Computed values

GGA-PBEsol predicts that monoclinic In3Ga3P5As [#8] (1:1 superlattice) has an electron effective mass of 0.06 m₀. r²SCAN predicts that tetragonal Mn2Fe2CoNi [#99] (1:1 superlattice) has a density of electronic states g(E) within roughly 0.4 eV on either side of the Fermi level of 0.634 states/eV per atom, a spin polarization around the Fermi energy of -9.74 % and a maximum local spin moment of 3.349 μ_B. LDA gives an isolated sheet of molybdenum ditelluride (MoTe2) (bilayer, 180° twist, Te on top of Mo) a calculated direct band gap of 1.187 eV. GGA-PBE gives YGe2 [P6/mmm] a density of electronic states g(E) within roughly 0.4 eV on either side of the Fermi level of 0.465 states/eV per atom. GGA-PBE predicts that Mn2Ni2SeSTe2 [P3m1] (2 + 2 superlattice) (remark: doubtful) has an atomic volume of 18 Å^3/atom. GGA-PBEsol predicts that trigonal Cd4TeSSe2 [#156] (1:1 superlattice) (remark: doubtful) has an elastic modulus C44 of 11.29 GPa, a Poisson's ratio νH in the Hill approximation of 0.394, a longitudinal wave velocity of the polycrystalline aggregate of 3.432 km/s, a vt (polycrystal) of 1.438 km/s and a Debye temperature from elastic wave velocities of 158.0 K. GGA-PBEsol gives hcp cobalt a magnetization M of 1.6 μB per atom. When Co (P63/mmc) is measured, the saturation moment per atom is 1.7 μB (hcp). LDA gives an isolated sheet of titanium diselenide (TiSe2) a density of electronic states g(E) within roughly 0.2 eV on either side of the Fermi level of 0.316 states/eV per atom. GGA-PBEsol gives monoclinic GeSiO4 [#4] a mean separation ⟨d⟩ between silicon and its 4 closest neighbors of 1.624 angstrom. PW91 gives chalcopyrite AgAlS2 [I-42d] an atomic volume of 22 Å^3/atom. Experiment gives AgAlS2 (I-42d) a volume of 20.80 Å³/atom (diffraction). GGA-PBEsol predicts that orthorhombic PtNiSi2 [#26] has a density of electronic states g(E) within roughly 0.4 eV on either side of the Fermi level of 0.262 states/eV per atom. GGA-PBE gives tetragonal Y2TaNbO8 [#115] (2:2 superlattice) an atomic volume of 15 Å^3/atom.